Calculated properties

AuCoSn₂ in P3m1, no. 156 (+1.5% biaxial strain in the (0001) plane) was studied in PBEsol, where its energy relative to the unstrained cell equals 3.802 meV/atom and its mean in-plane stress, positive in tension equals 2.426 GPa.
Within PBEsol, LiBaCl3 in Pm-3m is found to have a volume of 22.0 Å³/atom.
BaAl₄ in I4/mmm, no. 139 (-1.5% uniaxial strain along [001]) was studied in LAK, where its density of states within about 0.2 eV of the Fermi level equals 0.253 states/eV per atom.
Within PET-MAD-S 1.6 (machine-learned potential), C49-titanium disilicide is found to have a volume of 14.1 Å³/atom. Measurements on TiSi2 (Fddd) find a volume of 14.14 Å³/atom (diffraction).
Within r²SCAN, TiCo₂Al in P4/mmm, no. 123 (-4.5% uniaxial strain along [001]) is found to have a volume of 12.0 Å³/atom.
Within MACE-MPA-0 (machine-learned potential), BaLaBi in I4/mmm, no. 139 (remark: without LO-TO splitting) is found to have a top optical phonon of 84 cm-1.
Within PBEsol, SnTiO2Te in Pmm2 (at 5 GPa) is found to have a lattice constant a of 3.811 Å, a lattice constant b of 4.970 Å, a lattice constant c of 4.629 Å, a density of 6.177 g/cm³, a mean distance to the nearest neighbour of 2.184 Å and a mean distance from the Te site to its 2 nearest neighbours of 2.737 Å.
gamma-trisilicon tetranitride in Fd3̄m, no. 227 was studied in revPBE (remark: doubtful), where its hole mass (harmonic mean over directions) equals 0.748 m_e.
alpha-elemental iron was studied in PBE, where its net moment equals 2.09 μB/atom. When it is measured, the saturation moment per atom is 2.22 μB (from saturation magnetisation).
A two-dimensional crystal of molybdic anhydride was studied in LDA, where its mean electron mass equals 0.52 m_e.
Within PBE, MgPbSSe in R3m, no. 160 (-1.6% biaxial strain in the (11-20) plane) is found to have a hole mass (harmonic mean over directions) of 0.289 m_e, an energy relative to the unstrained cell of 4.048 meV/atom and a mean in-plane stress, positive in tension of -1.704 GPa.
P₂Te₃ in Pnma, no. 62 (-3% biaxial strain in the (100) plane) was studied in PET-OMAD-S+D3(BJ) (machine-learned potential), where its volume equals 23.0 Å³/atom.
Within WC, InGaO₃ in P6₃/mmc, no. 194 is found to have a mean electron mass of 0.17 m_e.
SnSi₇ in Pm, no. 6 was studied in PET-OMat-S (machine-learned potential), where its elastic Debye temperature equals 483.1 K.
Within PET-MAD-S 1.6 (machine-learned potential), CaIn in Pm3̄m, no. 221 is found to have a volume of 28.2 Å³/atom.
Within LDA, Zr₂Ti₂Si₃Ge in Pm, no. 6 (+2.4% biaxial strain in the (100) plane) is found to have a density of states within about 0.2 eV of the Fermi level of 0.349 states/eV per atom, an energy relative to the unstrained cell of 15.53 meV/atom and a mean in-plane stress, positive in tension of 6.329 GPa.
Within PBEsol, Sb₂AlNP₂ in P3m1, no. 156 is found to have an elastic constant C33 of 92.01 GPa and an elastic constant C44 of 18.05 GPa.
MgZnO₂ in R3̄m, no. 166 (+2.4% uniaxial strain along [0001], other dimensions held) was studied in LDA, where its mean electron mass equals 0.25 m_e.
LiNCO in R3m, no. 160 was studied in PBEsol (remark: doubtful), where its hole mass (harmonic mean over directions) equals 2.036 m_e.
WTiO₄ in Cmmm, no. 65 (+3% uniaxial strain along [001]) was studied in PBEsol, where its density of states within about 0.2 eV of the Fermi level equals 0.646 states/eV per atom, its energy relative to the unstrained cell equals 8.274 meV/atom and its uniaxial stress, positive in tension equals 8.112 GPa.
PbSeO3 in P21/m (-1.6% biaxial strain in the (001) plane) was studied in rVV10, where its lowest optical phonon at the zone centre (negative if imaginary) equals 51.14 cm⁻¹.
Within PBE, CaPd2ZrSn2 in R3m is found to have a density of 6.817 g/cm³, a mean distance to the nearest neighbour of 2.767 Å, a lattice constant a of 4.614 Å, a lattice constant c of 23.06 Å and a mean distance from the Pd site to its 8 nearest neighbours of 2.848 Å.
AgNiPI in R3m, no. 160 was studied in PET-OMat-S (machine-learned potential), where its lowest optical phonon at the zone centre (negative if imaginary) equals 21.52 cm⁻¹.
SnSi₄C₅ in P3m1, no. 156 (-3.6% biaxial strain in the (0001) plane, other dimensions held) was studied in PET-OMat-S (machine-learned potential), where its energy relative to the unstrained cell equals 48.24 meV/atom and its mean in-plane stress, positive in tension equals -20.02 GPa.
Within r2SCAN+D3(BJ)-ATM, InSc₄N₅ in I4/m, no. 87 is found to have a mean electron mass of 0.53 m_e.
Within PBE, SnGe2Se3 in P-3m1 (-0.5% biaxial strain in the (0001) plane) is found to have a volume of 24.2 Å³/atom.
RbCrGeO₄ in P6₃, no. 173 was studied in PBE+U, where its energy of formation equals -2.05 eV/atom.
CeOTe in P3m1, no. 156 (+0.8% biaxial strain in the (11-20) plane) was studied in PET-OMat-S (machine-learned potential), where its volume equals 25.7 Å³/atom.
corundum V2O3 in R-3c was studied in RPBE, where its largest spin moment on one atom equals 1.026 μB. Experimentally, V2O3 (R-3c) has an ordered moment of 1.2 μB (for V).
Within PBEsol, zinc-blende aluminium nitride (remark: without LO-TO splitting) is found to have a top optical phonon of 657 cm-1. In the lab, AlN (F-43m) shows a highest zone-centre phonon of 646 cm⁻¹ (film, infrared spectroscopic ellipsometry).
A two-dimensional crystal of Bi₂Te₂Se was studied in LDA, where its ionization energy equals 5.56 eV.
Within r²SCAN, BNT in R3, no. 146 is found to have a theoretical band gap of 3.09 eV. Experiment gives Na0.5Bi0.5TiO3 (alloy, R3c) an optical gap of 3.03 eV (ceramic, direct-gap Tauc plot, UV-visible Tauc plot).